Simulation summary

With PBE0@PBE, we obtain for trigonal ZnPbSSe (space group P3m1) (-0.75% uniaxial deformation along [1-100]) (remark: doubtful: the step to a band edge, which was taken from another method's bands, may not hold here) a computed energy gap of 1.13 eV.

Calculations on MgCuO3 (space group R-3) with SevenNet-0 (machine-learned potential) yield a B0 of 136 GPa.

With DFT-PBE, we obtain for YNbO4 (space group Cmmm) (remark: doubtful: it includes the strain energy of another functional's geometry) an E_form of -3.04 eV/atom.

With PET-OMAD-S (machine-learned potential), we obtain for HfTiN2 (space group P4/mmm) (+3.6% shear strain between [100] and [001]) an energy relative to the unstrained structure of 5.011 meV/atom and a τ_shear of 4.118 GPa.

Calculations on tetragonal ordered AlP0.5As0.5 (space group P-4m2) with DFT-r2SCAN yield a C33 of 126.0 GPa, a C44 of 62.16 GPa, a Voigt-Reuss-Hill Poisson ratio ν_VRH of 0.257, an empirical Vickers hardness estimate of 7.282 GPa, a longitudinal sound speed in the polycrystalline material of 6.939 km s⁻¹ and a polycrystalline transverse sound velocity of 3.969 km s⁻¹.

With PET-OMat-S (machine-learned potential), we obtain for MnFeAl2 (space group P4/mmm) (-1% uniaxial strain along [100]) a cell volume per atom of 12.3 Å^3/atom.

Calculations on orthorhombic VOTe (space group Pmn21) with r²SCAN+rVV10 yield a net spin moment of 0.65 μB per atom.

Calculations on CrH2 (space group Fm-3m) with DFT-PBE (remark: not the ground state) yield a density of states within about 0.2 eV of the Fermi energy of 0.564 states/eV per atom, an average Fermi velocity of 3.281 10⁵ m/s, a near-EF spin polarization of 25.33 %, a highest spin moment of any atom of 0.968 μ_B, an unscreened plasma energy averaged over polarisation directions of 5.344 eV and a directionally averaged resistivity–mean free path product of 5.991 10⁻¹⁶ Ω m².

With revPBE, we obtain for a sheet of molybdenum diselenide a computed smallest direct gap of 1.365 eV.

Calculations on Mg3Co5O8 (space group P3m1) with MACE-MPA-0 (machine-learned potential) (remark: not the ground state) yield a Voigt–Reuss–Hill shear modulus of 48.93 GPa, a Young's modulus E in the Hill approximation of 131.5 GPa, a C11 of 218.2 GPa, a C12 of 124.2 GPa, a C13 of 99.35 GPa and a C33 of 188.4 GPa.

Calculations on Zn7S4Se3 (space group R3m) (R3m order with 43% unlike pairs) with DFT-PBEsol yield a computed smallest direct gap of 1.450 eV.

Calculations on cubic magnesium germanide (external pressure of 1.5 GPa) with DFT (LDA) (remark: doubtful: the gap is so narrow that the bands may be inverted) yield a CBM effective mass of 0.22 m_0. In experiments on Mg2Ge (Fm-3m) at ambient pressure, the electron mass is 0.18 m_e (quoted in a review).